Computed values

beta-Ge3N4 [P63/m]; r²SCAN+rVV10; formation energy -0.23 eV/atom [measured: Ge3N4 (phase not stated): formation enthalpy -65.3 kJ/mol (298 K)]
C15 ytterbium dialuminide; vdW-DF-cx; volume 19.8 Å³/atom
CrB [Cmcm]; LAK; volume 8.6 Å³/atom [measured: volume 8.50 Å³/atom (diffraction)]
Ir₂S₃ (iridium sesquisulfide) [Pbcn]; vdW-DF-cx; computed least direct gap 0.85 eV
A15 Nb₃Au; r²SCAN+rVV10; volume 17.6 Å³/atom [measured: volume 17.73 Å³/atom (diffraction)]
rock salt rubidium fluoride; MS2; isotropic shear modulus 14.6 GPa; isotropic Young's modulus 37.4 GPa; isotropic Poisson's ratio 0.284; elastic constant C11 60.2 GPa; elastic constant C12 13.2 GPa; elastic constant C13 13.2 GPa [measured: shear modulus 12.7 GPa, Young's modulus 33.35 GPa (NaCl structure, polycrystal, 298 K, Voigt-Reuss-Hill average of single-crystal constants, from single-crystal elastic constants), Poisson's ratio 0.303 (rock salt, single crystal, 300 K, Hill average from single-crystal constants, ultrasonic pulse), C11 55.25 GPa (300 K), C12 14.49 GPa (NaCl type, single crystal, 300 K)]
rock salt strontia [Fm-3m]; MS2; computed least direct gap 3.70 eV [measured: smallest direct gap 5.79 eV (at X, at an unstated temperature, by optical measurements, on a single crystal)]
alpha-dibismuth trimolybdenum dodecaoxide; r²SCAN+D4; formation energy -1.95 eV/atom
CsCu₂I₃ [Cmcm], structure from r2SCAN with the rVV10 vdW correction; an optimally tuned hybrid with spin-orbit coupling; computed least direct gap 4.47 eV
cubic rubidium manganese trifluoride; B3LYP; volume 15.7 Å³/atom
K₄Ge(P₂S₆)₂ [C2/c]; r²SCAN0; lattice constant a 12.342 Å; lattice constant b 7.954 Å; lattice constant c 23.330 Å; cell angle β 100.78 degrees
Ba2YTaO6 [Fm-3m]; DFT-HSE06; computed band gap 5.00 eV [measured: band gap 4.6 eV (powder, diffuse reflectance)]
Tm2CdS4 [Fd-3m], on the r2SCAN structure; r²SCAN0 (remark: 4f levels left out); computed band gap 3.11 eV [measured: optical gap 2.4 eV (spinel, approximate, optical absorption)]
Rb3Sb2Br9 [P-3m1]; r²SCAN+rVV10; formation energy -1.27 eV/atom
diamond cubic tin; revPBE+D3; elastic constant C33 59.5 GPa; elastic constant C44 28.4 GPa; elastic constant C66 28.4 GPa [measured: C44 36.2 GPa (semiconducting form)]
ErFeO3 [Pnma], on the r2SCAN+D3 structure; DFT-HSE06 (remark: on the structure from r²SCAN+D3, of the electrons alone, at long wavelengths); refractive index 2.23; birefringence 0.0574